Simulation summary

MACE-MPA-0 (machine-learned potential) gives ordered Sn0.1Si0.4Ge0.5 [Imm2] ([100], [001] shear strain component = +6.75%) an energy relative to the unstrained cell of 14.80 meV/atom and a shear stress of 3.035 GPa.

MACE-MPA-0 (machine-learned potential) predicts that BaCaPd2Si2 [P4mm] has a shear modulus (Hill average) of 19.42 GPa, a Young's modulus (Hill average) of 48.73 GPa, an elastic constant C11 of 97.93 GPa, an elastic constant C12 of 7.33 GPa, an elastic constant C13 of 25.72 GPa and an elastic constant C33 of 28.57 GPa.

HSE06 predicts that zinc silicon nitride [R-3m] has a calculated band gap of 0.00 eV.

PET-MAD-S 1.6 (machine-learned potential) gives In3GaAs2Sb2 [Pmm2] a volume of 30.1 Å³/atom.

PET-MAD-S 1.6 (machine-learned potential) gives Cs2AgAuS2 [P-6m2] a shear modulus (Hill average) of 12.89 GPa, a Young's modulus (Hill average) of 34.41 GPa, an elastic constant C11 of 61.18 GPa, an elastic constant C12 of 44.28 GPa, an elastic constant C13 of 17.13 GPa and an elastic constant C33 of 46.84 GPa.

r2SCAN predicts that ZrTa2Mo2C5 [C2/m] ((100)-plane biaxial strain: +2%) has a volume of 11.7 Å³/atom.

Measurements on C (Fd-3m) find a shear modulus of 534 GPa. Measurements on C (diamond, Fd-3m) find a Young's modulus of 1000 GPa (298 K). SevenNet-0 (machine-learned potential) predicts that ST12 carbon has a shear modulus (Hill average) of 395.6 GPa, a Young's modulus (Hill average) of 949.9 GPa, an elastic constant C11 of 1130 GPa, an elastic constant C12 of 225.6 GPa, an elastic constant C13 of 296.4 GPa and an elastic constant C33 of 880.4 GPa.

SG4 gives PdZn8 [I4/mmm] a volume of 13.8 Å³/atom.

WC predicts that ScGe3S6H3 [R3m] (remark: doubtful: it includes the strain energy of another functional's geometry) has a formation energy of -0.24 eV/atom.

LDA gives CaPbTl2Se2I2 [R3m] an electron effective mass of 0.56 m_e.

r2SCAN gives CaPt4O8 [R-3m] a volume of 14.6 Å³/atom.

PET-OMat-S (machine-learned potential) predicts that InAl2B2As5 [R3m] has a formation energy of 0.03 eV/atom.

SCAN gives RhIn2 [Fm-3m] a calculated band gap of 0.00 eV.

r2SCAN gives Rb2Cu2TiS4 [P42/mcm] (+0.5% biaxial strain in the (001) plane) a hole mass (harmonic mean over directions) of 1.078 m_e, an energy relative to the unstrained cell of 0.222 meV/atom and a mean in-plane stress, positive in tension of 0.409 GPa.

AM05 predicts that LaTaP2 [R-3m] has an elastic Debye temperature of 359.4 K.

r2SCAN+rVV10 predicts that NaLi2WF6 [R-3] (remark: doubtful: it includes the strain energy of another functional's geometry) has a formation energy of -2.58 eV/atom.

MACE-MPA-0 (machine-learned potential) gives CdHg3MgSe5 [C222_1] a volume of 30.1 Å³/atom.

PBEsol predicts that Ru4NiGe5 [C2/m] has a density of states within about 0.2 eV of the Fermi level of 0.644 states/eV per atom, a shear modulus (Hill average) of 38.40 GPa, a Young's modulus (Hill average) of 108.8 GPa, a Poisson's ratio (Hill average) of 0.416, a longitudinal speed of sound in a polycrystal of 5.116 km/s and a transverse speed of sound in a polycrystal of 1.936 km/s.

PBEsol predicts that Mo2WCo3AlGe2 [Pm] has a formation energy of -0.08 eV/atom.

r2SCAN gives Co2O [Pnnm] a magnetic moment of 1.41 μB/atom.

r2SCAN predicts that Au3AgSn3 [Cm] ((100)-plane biaxial strain: -1%) has a density of states within about 0.2 eV of the Fermi level of 0.351 states/eV per atom, an energy relative to the unstrained cell of 1.137 meV/atom and a mean in-plane stress, positive in tension of -0.878 GPa.

BLYP predicts that rock-salt indium arsenide (at p = 3 GPa) has a density of states within about 0.2 eV of the Fermi level of 0.657 states/eV per atom and a mean Fermi velocity of 7.562 10⁵ m/s.

PBE0@PBE predicts that Al2TaNbO8 [Pnc2] (at p = 12 GPa) has a calculated smallest direct gap of 5.839 eV.

PBEsol gives Ba2CuPd3Zn4 [C222] a density of states within about 0.2 eV of the Fermi level of 0.472 states/eV per atom.